| compound | symmetry | case | method | remark | electron affinity [eV] | lab value |
|---|---|---|---|---|---|---|
| FeP4 | - | thin (110)-oriented layer, thickness ≈ 9 Å | mBEEF | - | 4.67 | - |
| F2Fe | C2/m, No. 12 | (110) facet, film 12.0 angstroms in thickness | r²SCAN | not the ground state | 3.81 | - |
| Ag2GeS2Te | Imm2, No. 44 | (010) facet, film 5.9 angstroms in thickness | PBEsol+D3(BJ) | - | 4.72 | - |
| Cs2Se | Fdd2, No. 43 | (010) facet, film 9.6 angstroms in thickness | LDA | - | 1.31 | - |
| ordered K0.8Na0.2At | R-3m, No. 166 | (11-20) facet, film 7.5 angstroms in thickness | HSE06 | - | 2.15 | - |
| LiP | P21/c | (010) surface, 4.9 Å film | HSE06 | - | 4.00 | - |
| Ca2I6Mn | - | Te dopant on an I site (TeI) in a sheet, 1/24 substitution | HSEsol | - | 5.42 | - |
| BiCa2Sb | R3m, No. 160 | (11-20) facet, film 4.9 angstroms in thickness | MS-B86bl | - | 3.38 | - |
| MgO3V | Cmcm, No. 63 | (110) facet, film 9.3 angstroms in thickness | PBEsol | - | 3.45 | - |
| AsO6PbV | P312, No. 149 | (11-20) facet, film 7.5 angstroms in thickness | LDA | - | 5.26 | - |
| AlGaSe4Sr | P4/nbm, No. 125 | (101) facet, film 7.2 angstroms in thickness | r²SCAN | - | 3.48 | - |
| Al4As3InP2 | Imm2, No. 44 | (100) facet, film 8.0 angstroms in thickness | optB86b-vdW | - | 4.30 | - |
| Al5AsPSb3 | Imm2, No. 44 | (010) facet, film 8.4 angstroms in thickness | vdW-DF2 | - | 3.98 | - |
| Hg2Zn3Se4Te | R3m | (010) surface, 8.4 Å film | r²SCAN | - | 4.31 | - |
| BiGaSe3 | P2_1/m, No. 11 | (010) facet, film 11.7 angstroms in thickness | r²SCAN | - | 4.16 | - |
| MgLaCuP2 | P3m1 | (11-20) surface, 4.1 Å film | HSE06 | - | 2.27 | - |
| Cs2CeCl6 | P-3m1 | (0001) surface, 18.0 Å film | HSE06 | - | 4.46 | - |
| AlCl3 | R-3, No. 148 | two-dimensional (2D) nanosheet, 4-layer slab | rev-vdW-DF2 | - | 2.55 | - |
| Cd2MgS2Se | Imm2, No. 44 | (100) facet, film 8.3 angstroms in thickness | r²SCAN | - | 3.93 | - |
| BeHg3Te4 | I-42m, No. 121 | (100) facet, film 15.7 angstroms in thickness | r²SCAN | doubtful: the cells may differ in a second way, such as a distortion that only some of them made, so their differences needn't come from the stated change | 4.22 | - |
| Ge2STe | P21/m | (110) surface, 13.1 Å film | LDA | - | 4.31 | - |
| I5InTl4 | - | thin (010)-oriented layer, ~10 Å thick, outermost In replaced by Au | N12 | - | 3.51 | - |
| Li2SiO3 | Cmc21 | (110) surface, 4.7 Å film | PBEsol | - | 1.73 | - |
| Na4InBr5 | - | (100) film, about 14 Å thick ({310} on the underlying cubic axes) | PBEsol | - | 1.98 | - |
| In5P3As2 | C2 | (100) surface, 9.4 Å film | EV93 | - | 3.14 | - |
| Li2Ba2ThS5 | C2/m | (010) surface, 8.4 Å film | HSEsol | - | 2.32 | - |
| CaGeMg | Pnma, No. 62 | (001) facet, film 4.1 angstroms in thickness | r²SCAN | - | 2.08 | - |
| BrCs | P6_3/mmc, No. 194 | (10-10) facet, film 12.9 angstroms in thickness | HSE12 | - | 0.63 | - |
| GaAlPAs | P3m1 | (11-20) surface, 5.9 Å film | MS2 | - | 4.54 | - |
| As2BaMg2 | I4/mmm, No. 139 | (100) facet, film 17.2 angstroms in thickness | HISS+SOC | - | 3.16 | - |
| KTlAu2Te2 | P-3m1 | (11-20) surface, 11.6 Å film | HSE06 | - | 3.43 | - |
| SrTiO3 | R-3 | (10-11) surface, 4.4 Å film | PBEsol | - | 1.41 | SrTiO3 (perovskite, Pm-3m): electron affinity = 4.1 eV (single crystal) |